DFT results

At the DFT (LDA) level, HgLiP [F-43m] (remark: doubtful: the k-mesh, or the interpolation on it, may be too coarse; without LO-TO splitting) shows an ω_max(Γ) of 270 cm⁻¹. According to PET-MAD-S 1.6 (machine-learned potential), Ga2AlPAs2 [I-4m2] has a bulk modulus of 69 GPa. At the DFT-PBE level, Si5Sn [P3m1] shows a bulk modulus of 74 GPa. At the GW (G₀W₀@PBE) level, S2Zr [Fd-3m] shows a calculated Eg (direct) of 1.072 eV. According to DFT-PBEsol, ordered PtGe0.25Si0.75 [Pm] (+0.5% uniaxial strain along [010]) has an atomic volume of 15 Å3/atom. According to DFT-PBE, Pb2S3Sn [Immm] has an atomic volume of 27 Å3/atom. At the DFT-PBE level, La2MoFeSi2 [P-4m2] shows a unit-cell parameter a of 4.061 Å, a lattice constant c of 7.748 Å, a density of 6.312 g/cm3 and an avg. NN distance rNN of 2.699 Å. According to HSEsol, ordered Mg0.5Zn0.5O [P-4m2] (at 10 GPa) has a calculated Eg (direct) of 3.845 eV. When Mg0.5Zn0.5O (alloy, P63mc) is measured, the band gap is 4.5 eV (film). At the PET-OMat-S (machine-learned potential) level, NaAg3Cl4 [P-43m] shows an atomic volume of 28 Å3/atom. According to DFT-PBEsol, In2GaAlAs4 [R3m] has an enthalpy of formation of -0.3 eV/atom. At the DFT-PBE level, AlGaO6Rb6 [Cm] (-2.4% biaxial strain in the (001) plane) shows an effective mass of electrons of 0.37 m_e. At the DFT (r2SCAN) level, CaH4Rb2 [I4/mmm] (-2% biaxial strain in the (110) plane) (remark: without LO-TO splitting) shows an ω_max(Γ) of 1198 cm⁻¹.